Computed values

RbKSc2As2O in #107 / HSE06 / theoretical direct gap E_g,dir 0.866 eV
Cs2SiF6 in #225, (111) biaxial strain, ε = -1% / sX-LDA / theoretical direct gap E_g,dir 9.359 eV
SiC2N4 in #224, +3.6% (111) biaxial strain, out-of-plane dimension fixed / HSE06 / theoretical direct gap E_g,dir 5.505 eV / median optical transition energy 7.692 eV / total energy per atom referenced to zero strain 37.07 meV per atom / half-trace of the in-plane stress tensor (compression negative) 7.731 GPa
PtSCl2 in #2 / DD-RSH-CAM / theoretical direct gap E_g,dir 3.535 eV
Mo2VReTe8 in #44 / HSE06 / theoretical direct gap E_g,dir 1.130 eV
Ag6BiPS6 in #146 / HSE06@PBE / theoretical direct gap E_g,dir 2.388 eV
ordered Zr0.25Ti0.75O2 in #6, +1.2% strain applied along the [010] axis / r2SCAN / theoretical direct gap E_g,dir 2.991 eV
beta-Ga2Se3, +1.8% [100]/[010] shear strain / LDA / theoretical direct gap E_g,dir 0.985 eV [observed: unstrained Ga2Se3 (β, Cc): band gap = 1.98 eV (300 K, electrical)]
C14H10 in P21, at 3 GPa / LDA / theoretical direct gap E_g,dir 2.487 eV
CdGeCl4 in #12, at the lattice parameters of CdGeBr4 / LDA / theoretical direct gap E_g,dir 3.239 eV
Rb3RhH6 in #225, under 6 GPa pressure / HSE06 / theoretical direct gap E_g,dir 4.967 eV / hole effective mass (harmonic mean over directions) 0.975 m_0
rhombohedral InSe / HSE06+D3 / theoretical direct gap E_g,dir 1.220 eV [observed: smallest direct gap = 1.35 eV (rhombohedral)]
kyanite (Al2SiO5) in #2, +1.5% strain applied along the [010] axis / r2SCAN / theoretical direct gap E_g,dir 6.646 eV [observed: unstrained Al2SiO5 (kyanite, P-1): band gap = 9.4 eV (300 K, normal-incidence specular reflectance)]
Cs4CdZnSn2 in C2/m / revM06 / theoretical direct gap E_g,dir 2.013 eV
Ga4In3P5As2 in #160, (0001) biaxial strain, ε = -3% / HSE06 / theoretical direct gap E_g,dir 1.027 eV
K2Ti4O9 in #12, -1.2% strain applied along the [010] axis / HSE06 / theoretical direct gap E_g,dir 4.995 eV / total energy per atom referenced to zero strain 1.121 meV per atom / tension-positive uniaxial stress -2.245 GPa [observed: unstrained K2Ti4O9 (C2/m): band gap = 3.54 eV (optical absorption edge)]
Pb4CdTe5 in P-6m2 / LDA (remark: doubtful: the gap is so narrow that the bands may be crossed or inverted) / theoretical direct gap E_g,dir 0.660 eV
KTlCdSnS4 in I222 / HSE06 / theoretical direct gap E_g,dir 3.482 eV
BAl2P2As in #156 / HSE12s / theoretical direct gap E_g,dir 1.740 eV / hole effective mass (harmonic mean over directions) 0.338 m_0
K2ZrF4Br2 in #139 / HSE06 / theoretical direct gap E_g,dir 6.049 eV / G_VRH 6.09 GPa / Young's modulus (Voigt–Reuss–Hill average) 16.22 GPa / Poisson's ratio (Voigt–Reuss–Hill average) 0.332 / longitudinal acoustic velocity (polycrystalline average) 2.862 km s⁻¹ / speed of sound (shear waves, polycrystal) 1.435 km s⁻¹
C2H9N4Se4P in #9 / HISS / theoretical direct gap E_g,dir 3.650 eV
ZnSb2O6 in #12, under 10 GPa pressure / LDA / theoretical direct gap E_g,dir 1.140 eV [observed: ZnSb2O6 (tri-rutile, P42/mnm) at ambient pressure: band gap = 3.38 eV (single crystal, optical absorption)]
LiAlW2O8 in #164 / PBEsol0 / theoretical direct gap E_g,dir 6.891 eV / median optical transition energy 10.97 eV
NaLiMgZrSe4 in P2/m, -0.5% uniaxial strain along [100] / SCAN / theoretical direct gap E_g,dir 0.868 eV